DFT results

| Compound | Space group | Functional | Remark | Result | experiment |
|---|---|---|---|---|---|
| monoclinic Ni2BaSiO6 | P21/m, no. 11 | r2SCAN+U | the magnetic order is undecided | site magnetic moment (max.) 1.62 μB; net magnetization 0.00 T; E(lowest non-FM order) − E(FM) -41 meV per magnetic atom | - |
| RuVO5 | Cc | r2SCAN+rVV10 | - | site magnetic moment (max.) 1.00 μB; net magnetization 0.00 T; E(lowest non-FM order) − E(FM) -141 meV per magnetic atom | - |
| rhombohedral HfFe2Se4 | R-3m, no. 166 | r2SCAN+rVV10 | - | site magnetic moment (max.) 3.14 μB; net magnetization 0.00 T; absolute DOS spin polarization at E_F 0.00 %; E(lowest non-FM order) − E(FM) -165 meV per magnetic atom | - |
| rhombohedral MoFeY2O6 | R3, no. 146 | r2SCAN+U | - | site magnetic moment (max.) 3.94 μB; net magnetization 0.19 T; E(lowest non-FM order) − E(FM) -139 meV per magnetic atom | - |
| orthorhombic FeF3 | Pnma, no. 62 | r2SCAN+U | - | site magnetic moment (max.) 4.06 μB; net magnetization 0.00 T; E(lowest non-FM order) − E(FM) -65 meV per magnetic atom | FeF3 (R-3c): saturation magnetisation 0.004 T (300 K); FeF3 (pyrochlore, Fd-3m): ordered moment 3.32 μB (for Fe, neutron diffraction) |
| orthorhombic Ni3Ti2ZrAs | Pmm2, no. 25 | DFT (r2SCAN) | the magnetic order is undecided | site magnetic moment (max.) 0.63 μB; net magnetization 0.10 T; absolute DOS spin polarization at E_F 15 %; E(lowest non-FM order) − E(FM) 1 meV per magnetic atom | - |
| tetragonal FeNaS2 | I4/mcm, no. 140 | DFT (r2SCAN) | - | site magnetic moment (max.) 3.42 μB; net magnetization 0.00 T; E(lowest non-FM order) − E(FM) -440.5 meV per magnetic atom | - |
| Ti4Mn6AlGe | Amm2 | DFT (r2SCAN) | - | site magnetic moment (max.) 2.92 μB; net magnetization 0.16 T; absolute DOS spin polarization at E_F 2 % | - |
| MgMo2O4 | I-4m2 | DFT (r2SCAN) | - | site magnetic moment (max.) 0.86 μB; net magnetization 0.00 T | - |
| FeP3N6 | Pna21 | r2SCAN+rVV10 | - | site magnetic moment (max.) 3.61 μB; net magnetization 0.00 T; E(lowest non-FM order) − E(FM) -46 meV per magnetic atom | - |
| orthorhombic AgV2La | Cmcm, no. 63 | DFT (r2SCAN) | - | site magnetic moment (max.) 1.85 μB; net magnetization 0.01 T; absolute DOS spin polarization at E_F 1 % | - |
| trigonal RhCo2Li | P3m1, no. 156 | DFT (r2SCAN) | the magnetic order is undecided | site magnetic moment (max.) 2.04 μB; net magnetization 0.98 T; absolute DOS spin polarization at E_F 58 %; E(lowest non-FM order) − E(FM) 2 meV per magnetic atom | - |
| monoclinic Cr2Y2S5 | P21/c, no. 14 | r2SCAN+rVV10 | the magnetic order is undecided | site magnetic moment (max.) 3.40 μB; net magnetization 0.26 T; E(lowest non-FM order) − E(FM) -19 meV per magnetic atom | - |
| monoclinic Fe3CrAs3 | C2/m, no. 12 | r2SCAN+rVV10 | the magnetic order is undecided | site magnetic moment (max.) 2.83 μB; net magnetization 0.08 T; absolute DOS spin polarization at E_F 6 %; E(lowest non-FM order) − E(FM) -58 meV per magnetic atom | - |
| monoclinic RuFeSr2O6 | P21/c, no. 14 | r2SCAN+U | - | site magnetic moment (max.) 3.92 μB; net magnetization 0.00 T; E(lowest non-FM order) − E(FM) -66 meV per magnetic atom | - |
| PdRuMoO6 | P1 | DFT (r2SCAN) | the magnetic order is undecided | site magnetic moment (max.) 0.88 μB; net magnetization 0.05 T; absolute DOS spin polarization at E_F 0.00 % | - |
| rhombohedral MnSnO6H6 | R-3, no. 148 | r2SCAN+rVV10 | - | site magnetic moment (max.) 4.25 μB; net magnetization 0.00 T; E(lowest non-FM order) − E(FM) -3 meV per magnetic atom | - |
| cubic Fe3Ge | Fm-3m, no. 225 | DFT (r2SCAN) | - | site magnetic moment (max.) 2.71 μB; net magnetization 1.76 T; absolute DOS spin polarization at E_F 47 %; E(lowest non-FM order) − E(FM) 96 meV per magnetic atom | saturation moment per atom 1.323 μB (saturation magnetisation); Fe3Ge (Pm-3m): ordered moment 2.2 μB (for Fe, by magnetisation measurements) |
| trigonal IrAlMgKO6 | P312, no. 149 | r2SCAN+rVV10 | the magnetic order is undecided | site magnetic moment (max.) 1.16 μB; net magnetization 0.00 T | - |
| FeBi | P-1 | r2SCAN+rVV10 | the magnetic order is undecided | site magnetic moment (max.) 2.90 μB; net magnetization 0.65 T; absolute DOS spin polarization at E_F 43 %; E(lowest non-FM order) − E(FM) 0.0 meV per magnetic atom | - |
| rhombohedral Ag2Fe3HfAs4 | R-3m, no. 166 | r2SCAN+rVV10 | the magnetic order is undecided | site magnetic moment (max.) 2.82 μB; net magnetization 0.43 T; absolute DOS spin polarization at E_F 5 %; E(lowest non-FM order) − E(FM) 2 meV per magnetic atom | - |
| tetragonal Ni2Mn | I4/mmm, no. 139 | DFT (r2SCAN) | - | site magnetic moment (max.) 3.53 μB; net magnetization 0.00 T; absolute DOS spin polarization at E_F 0.00 %; E(lowest non-FM order) − E(FM) -30 meV per magnetic atom | - |
| hexagonal Pd6NiCoSi4 | P-62m, no. 189 | DFT (r2SCAN) | - | site magnetic moment (max.) 1.25 μB; net magnetization 0.00 T; absolute DOS spin polarization at E_F 0.00 %; E(lowest non-FM order) − E(FM) -35 meV per magnetic atom | - |
| Mn3MoO6 | R3 | hybrid DFT (HSE06) | - | site magnetic moment (max.) 4.21 μB; net magnetization 0.00 T; E(lowest non-FM order) − E(FM) -39 meV per magnetic atom | - |
| Li2Mn(O2)3 | R-3 | r2SCAN+U | - | site magnetic moment (max.) 2.56 μB; net magnetization 0.00 T; E(lowest non-FM order) − E(FM) -27 meV per magnetic atom | - |
| rhombohedral Cr6TeO12 | R-3, no. 148 | DFT (r2SCAN) | - | site magnetic moment (max.) 2.20 μB; net magnetization 0.84 T; absolute DOS spin polarization at E_F 100 %; E(lowest non-FM order) − E(FM) 30 meV per magnetic atom | - |
| tetragonal In2IrCo3Ti2 | P4/nmm, no. 129 | DFT (r2SCAN) | - | site magnetic moment (max.) 1.41 μB; net magnetization 0.11 T; absolute DOS spin polarization at E_F 32 %; E(lowest non-FM order) − E(FM) -23 meV per magnetic atom | - |
| monoclinic PdCoCrSrP3 | P21/m, no. 11 | DFT (r2SCAN) | - | site magnetic moment (max.) 2.86 μB; net magnetization 0.32 T; absolute DOS spin polarization at E_F 55 %; E(lowest non-FM order) − E(FM) 26.4 meV per magnetic atom | - |
| cubic Ir7Co | Fm-3m, no. 225 | DFT (r2SCAN) | the magnetic order is undecided | site magnetic moment (max.) 2.28 μB; net magnetization 0.35 T; absolute DOS spin polarization at E_F 11 %; E(lowest non-FM order) − E(FM) 3 meV per magnetic atom | - |
| orthorhombic Cr6B | Cmcm, no. 63 | DFT (r2SCAN) | - | site magnetic moment (max.) 2.46 μB; net magnetization 0.00 T; absolute DOS spin polarization at E_F 0.00 % | - |
| tetragonal CuPd2Ni | I4/mmm, no. 139 | DFT (r2SCAN) | - | site magnetic moment (max.) 1.02 μB; net magnetization 0.31 T; absolute DOS spin polarization at E_F 50 %; E(lowest non-FM order) − E(FM) 38 meV per magnetic atom | - |
| hexagonal Ru6MnMo | P-6m2, no. 187 | DFT (r2SCAN) | - | site magnetic moment (max.) 3.27 μB; net magnetization 0.14 T; absolute DOS spin polarization at E_F 6 %; E(lowest non-FM order) − E(FM) 22 meV per magnetic atom | - |